First-principles data

indium(III) phosphide, (110) surface, 4.2 Å film | r²SCAN | IP: 5.61 eV; vs measured: ionisation energy = 5.85 eV ((110) face, photoemission)
zincblende mercuric telluride, (110) surface, 4.7 Å film | GGA-PBE | IP: 5.09 eV; vs measured: HgTe (F-43m): ionisation energy = 5.5 eV (photoelectric threshold)
In3GaAlP5 (Imm2), (010) surface, 4.0 Å film | rev-vdW-DF2 | IP: 5.61 eV
HfSnS$_{4}$ (#12), 2D sheet, 3 layers | PBE+D3(BJ) | IP: 6.51 eV
lithium chloride, (110)-oriented film, about 7 Å thick, with Ag for the outermost Li | r²SCAN | IP: 6.18 eV
In$_{6}$As$_{5}$Sb (#8), (010) surface, 19.6 Å film | RPBE+D3 | IP: 4.61 eV
Sb2SeTe2 (R3m), sheet, 1 layer | PBE+D3(BJ) (remark: doubtful) | IP: 5.40 eV
In$_{3}$NP$_{2}$ (#156), (11$\bar{2}$0) surface, 7.9 Å film | GGA-PBEsol | IP: 5.25 eV